Simulation summary

## WMoO6 (Pmc21), sheet, 2 layers
DFT-PBE results
orientationally averaged effective hole mass (harmonic average): 1.198 m_0

## CoAuSi₄ (R3̄m, no. 166), (112̄0) face, 3.9 Å thick film
DFT-PBE results
near-Fermi-level density of states (DOS, window half-width ≈ 0.2 eV): 0.505 states/eV per atom

## Ta₃C₂Si (P6₃/mmc, no. 194), B-for-C substitution, 25% B doping
DFT (r2SCAN) results
near-Fermi-level density of states (DOS, window half-width ≈ 0.4 eV): 0.358 states/eV per atom

## wurtzite beryllium oxide (P6₃mc, no. 186), (112̄0) face, 10.8 Å thick film
PBE0@PBE results
E_vac − E_VBM: 9.05 eV

## ZnPb₃O₄ (P4mm, no. 99), In-for-Pb substitution (site 3 of 3), 16.7% In doping
PBE+D3(BJ) results
net magnetic moment of the simulation cell (spin only): 1 μB
max. atomic spin moment ms: 0.262 μB

## PbSn (R3̄m, no. 166)
DFT-PBE results
remark: doubtful: it includes the strain energy of another functional's geometry
heat of formation: 0.05 eV/atom

## HfS2 (P63/mmc), sheet, 1 layer
DFT (LDA) results
electron affinity χ: 6.12 eV

## corundum-type In2O3 (R-3c), (0001) surface, 7.3 Å film
PBEsol+D3(BJ) results
remark: doubtful: it includes the strain energy of another functional's geometry
surface energy σ: 1.44 J m⁻²

## Sn3Si5 (P1)
DFT-PBEsol results
average volume per atom: 24.9 Å^3/atom

## ordered LiBr₀.₅Cl₀.₅ (P4/mmm, no. 123)
PBE0 results
remark: doubtful: it includes the strain energy of another functional's geometry
formation energy referenced to the Fm3̄m phases of LiCl and LiBr: 15.28 meV per atom

## SnGeSi (P3m1), (11-20) surface, 6.2 Å film, hydrogen-capped
DFT (r2SCAN) results
remark: doubtful: it includes the strain energy of another functional's geometry
surface energy γ relative to the bulk crystal and gas-phase H₂: 0.254 J m⁻²

## HfTi₆N₇ (P1̄, no. 2), neutral missing Ti atom (site 2 of 3), 28 atoms per supercell, pure elements as reference
DFT (r2SCAN) results
remark: doubtful: it includes the strain energy of another functional's geometry
formation energy: 3.11 eV

## CdZnS2 (R3m), (11-20) surface, 9.9 Å film
HSE06@PBE results
calculated Eg^dir: 2.874 eV

## Th₃FePt₂Pb₃ (P6̄, no. 174)
SevenNet-0 (machine-learned potential) results
highest Gamma-point phonon wavenumber of the calculated cell: 131.2 cm-1
formation energy referenced to the P6̄2m phases of ThPtPb and ThFePb: 43.97 meV per atom

## TaNb3Ru4, (010) film, about 12 Å thick (on the ordered crystal's own axes), with Ti for the outermost Nb
rev-vdW-DF2 results
near-Fermi-level density of states (DOS, window half-width ≈ 0.2 eV): 1.113 states/eV per atom

## β-Ga2O3 (C2/m), (001) surface, 17.1 Å film
DFT-PBE results
E_vac − E_VBM: 6.78 eV

## Fe₃Co (Cmmm, no. 65)
DFT (LDA) results
magnetic moment per atom: 2.24 μB/atom
experimental value: Fe0.75Co0.25 (alloy, Im-3m): saturation moment per atom 2.45 μB (magnetization)

## BeHg3Zn2S6 (Cm)
DFT-PBEsol results
Hill shear modulus: 22.61 GPa
Hill-averaged Young's modulus: 61.02 GPa
Poisson's ratio (Voigt–Reuss–Hill average): 0.349

## hexagonal graphite (carbon), substitutional N dopant (site 1 of 2), 1-in-36 replacement
rev-vdW-DF2 results
remark: doubtful
net magnetic moment of the simulation cell (spin only): 0.235 μB
max. atomic spin moment ms: 0.031 μB

## PbBr2 (Cmce), sheet, 4 layers
DFT (LDA) results
E_vac − E_VBM: 6.75 eV

## Zr6MnTe2 (P31m), neutral Mn-on-Te antisite, 27-atom cell
DFT-PBE results
near-Fermi-level density of states (DOS, window half-width ≈ 0.4 eV): 1.005 states/eV per atom
spin polarization around the Fermi energy: -7.73 %
net magnetic moment of the simulation cell (spin only): 6.891 μB
max. atomic spin moment ms: 3.248 μB

## Ag2PdSn (Pmmn), (100) surface, 7.0 Å film
DFT (r2SCAN) results
average nearest-neighbour interatomic distance: 2.794 angstrom
film thickness (nucleus to nucleus): 4.891 angstrom
closest atom–atom distance: 2.705 angstrom

## ordered In₀.₅Ga₀.₅P₀.₅Sb₀.₅ (P3m1, no. 156), Cd-for-In substitution, 1-in-9 replacement
PBE+D3(BJ) results
near-Fermi-level density of states (DOS, window half-width ≈ 0.4 eV): 0.181 states/eV per atom

## barium pernitride (BaN₂) (C2/c, no. 15)
PET-MAD-S 1.6 (machine-learned potential) results
average volume per atom: 18.2 Å^3/atom
experimental value: volume 18.39 Å³/atom (295 K, diffraction)

## Y3AlN4 (R-3m), (11-20) surface, 5.0 Å film
PET-OMat-S+D3(BJ) (machine-learned potential) results
surface energy σ: 2.54 J m⁻²

## ordered Ge₀.₇₅Si₀.₂₅ (R3̄m, no. 166), neutral Si on the Ge site (site 1 of 3), 72-atom supercell, Si-rich conditions
RPBE results
remark: doubtful: it includes the strain energy of another functional's geometry
formation energy: 0.00 eV

## copper (Cu), (0001) film, ca. 8 Å thick
DFT (r2SCAN) results
work function Φ: 4.84 eV

## Co₆Cu (R3̄m, no. 166)
EAM (force field) results
remark: without LO-TO splitting
maximum zone-center phonon frequency (no LO-TO splitting): 307 cm-1

## thallium(I) oxide (Tl₂O) (R3̄m, no. 166), sheet, thickness of 4 layers
rVV10 results
cleavage energy Ecl: 0.44 J m⁻²

## SnSiS2Se2 (Pm)
PBE+D3(BJ) results
average volume per atom: 21.7 Å^3/atom

## CeCo₂Si₂ (I4/mmm, no. 139), (100) face, 7.8 Å thick film
DFT (r2SCAN) results
surface energy σ: 1.92 J m⁻²

## dititanium carbide (Ti₂C) (R3̄m, no. 166), (112̄0) face, 6.1 Å thick film
PBE+rVV10L results
work function Φ: 3.24 eV